Computed values

Task: estimate the r²SCAN+U result for Ba2CrO3 in Immm.
Answer: largest atomic magnetic moment 2.87 Bohr magnetons, saturation magnetization 0.00 T and lowest energy among non-FM spin configurations, referenced to FM -129 meV per magnetic atom

Q: What does r²SCAN+rVV10 give for CmSbBr₆ in #146 (remark: the magnetic order is undecided)?
A: The largest atomic magnetic moment is 6.74 Bohr magnetons, the saturation magnetization is 0.29 T and the lowest energy among non-FM spin configurations, referenced to FM is 0.0 meV per magnetic atom.

Task: estimate the r²SCAN+rVV10 result for RbAu₂Br₇ in #2.
Answer: heat of formation -0.52 eV per atom

Q: What does r²SCAN+rVV10 give for AgTlPo in #62?
A: The net spin moment is 0.00 μ_B/atom.

Q: What does r2SCAN give for Ge3N4 in P-43m?
A: The heat of formation is 0.02 eV per atom.
When Ge3N4 (phase not stated) is measured, the formation enthalpy is -65.3 kJ/mol (298 K).

Task: estimate the r2SCAN result for SrGaBO₄ in #9.
Answer: r2SCAN electronic dielectric constant 3.10

Task: estimate the r²SCANh result for SrTiN2 in I-42d.
Answer: cell volume per atom 15.5 Å³/atom

Q: What does r²SCAN+rVV10 give for BaSbBr in #62?
A: The net spin moment is 0.00 μ_B/atom.

Q: What does r²SCAN+U give for Fe2V4O13 in P2/m?
A: The largest atomic magnetic moment is 3.68 Bohr magnetons, the saturation magnetization is 0.00 T and the lowest energy among non-FM spin configurations, referenced to FM is -176.1 meV per magnetic atom.

Q: What does PBE give for Ti₂Nb₇Ga in #123?
A: The crystallographic density Dx is 7.70 g/cm^3, the decomposition energy ΔEd (compound minus competing phases) is 15 meV per atom, the cohesive energy (E_coh) is 6.33 eV per atom and the DOS at the Fermi level is 1.33 per eV per atom.

Q: What does r2SCAN give for K2CaSnO4 in P2/m?
A: The crystallographic density Dx is 4.19 g/cm^3 and the decomposition energy ΔEd (compound minus competing phases) is -3 meV per atom.

Task: estimate the r²SCAN+U result for La₂NiVO₆ in #2.
Answer: heat of formation -2.99 eV per atom

Task: estimate the r²SCAN+U result for MnCl2 in Pbcn.
Answer: cell volume per atom 22.2 Å³/atom

Task: estimate the r²SCAN+U result for MnP₂O₇ in #205.
Answer: crystallographic density Dx 3.11 g/cm^3 and decomposition energy ΔEd (compound minus competing phases) 70 meV per atom

Q: What does r2SCAN give for D03 Ni₃Sn?
A: The cell volume per atom is 12.6 Å³/atom.
As measured, Ni3Sn (Fm-3m) has a volume of 13.37 Å³/atom (diffraction).

Q: What does HSE06 give for Tl2MgO4 in Fd-3m?
A: The calculated E_gap is 1.70 eV.

Q: What does r2SCAN give for V₂C in #62?
A: The crystallographic density Dx is 5.85 g/cm^3, the decomposition energy ΔEd (compound minus competing phases) is -63 meV per atom, the cohesive energy (E_coh) is 6.22 eV per atom and the DOS at the Fermi level is 0.27 per eV per atom.
In the lab, V2C (hexagonal, P63/mmc) shows a density of 5.75 g/cm³ (theoretical (fully dense)).

Q: What does r²SCAN+U give for NiO(OH) in #4?
A: The crystallographic density Dx is 4.57 g/cm^3, the decomposition energy ΔEd (compound minus competing phases) is 36 meV per atom and the DOS at the Fermi level is 0.03 per eV per atom.
When NiO(OH) (β) is measured, the density is 4.68 g/cm³.

Task: estimate the r²SCAN+rVV10 result for Rb7LiC48Cl8 in Pm.
Answer: elastic shear modulus 57 GPa and Young's modulus E 139 GPa

Q: What does HSE06 give for Ba₂PtH₆ in #139?
A: The cell volume per atom is 14.9 Å³/atom.

Q: What does r²SCAN+rVV10 give for Ba₂CuPdO₄ in #11 (species: H2O)?
A: The energy release (−ΔE) on reactive uptake of H₂O is 1.37 eV per molecule and the H₂O mass uptake (step 1) is 3.5 %.

Q: What does PBE give for TiV₃ in #123?
A: The crystallographic density Dx is 5.79 g/cm^3, the decomposition energy ΔEd (compound minus competing phases) is 81 meV per atom, the cohesive energy (E_coh) is 5.28 eV per atom and the DOS at the Fermi level is 1.89 per eV per atom.

Q: What does r2SCAN give for ScZn₃ in #194?
A: The crystallographic density Dx is 6.23 g/cm^3, the decomposition energy ΔEd (compound minus competing phases) is 30 meV per atom, the cohesive energy (E_coh) is 2.44 eV per atom and the DOS at the Fermi level is 0.41 per eV per atom.

Task: estimate the r2SCAN result for RbNa₃Pt₂C₄ in #11.
Answer: cell volume per atom 20.0 Å³/atom